Simulation summary

GaInF4 (space group C2/c)
functional: DFT-HSE06
calculated bandgap: 3.26 eV

BaRhO6I (space group P312)
functional: AM05
calculated bandgap: 1.52 eV

Cu2TeI6 (space group R-3)
functional: vdW-DF2
calculated bandgap: 0.75 eV

CaTl2I4 (space group C2/m)
functional: evGW0@PBEsol
calculated bandgap: 3.76 eV

γ-molybdenum monocarbide, +3% biaxial strain in the (10-10) plane, other dimensions held
functional: DFT-HSE06
calculated bandgap: 0.00 eV
measured: unstrained MoC (NaCl type, Fm-3m): band gap = 0 eV (a metal, no gap)

Ca2SnSe3 (space group P-3m1)
functional: rSCAN
calculated bandgap: 1.63 eV

MnCu (space group P4/mmm)
functional: LDA (VWN)
calculated bandgap: 0.00 eV

Ga2BP3 (space group P3m1), +1.2% uniaxial strain along [0001]
functional: GW (G₀W₀@HSE06)
remark: doubtful: the k-points may have missed a band edge, or a crossing of bands
calculated bandgap: 1.84 eV

MgCdMn4Te6 (space group P3m1), on the lattice of MgCdZn4Te6
functional: MS2
calculated bandgap: 0.31 eV

NiAu (space group P4/nmm)
functional: HISS
remark: doubtful: the cell isn't fully relaxed
calculated bandgap: 0.00 eV

ScNaTe2 (space group R3m), on the lattice of ScAgTe2
functional: DFT-PBEsol
calculated bandgap: 0.92 eV
measured: unstrained ScNaTe2 (R-3m): band gap = 1.2 eV (powder, optical absorption)

aluminum monoxycarbide (Al2CO) (space group R-3m), at 6 GPa
functional: B3PW91
calculated bandgap: 2.32 eV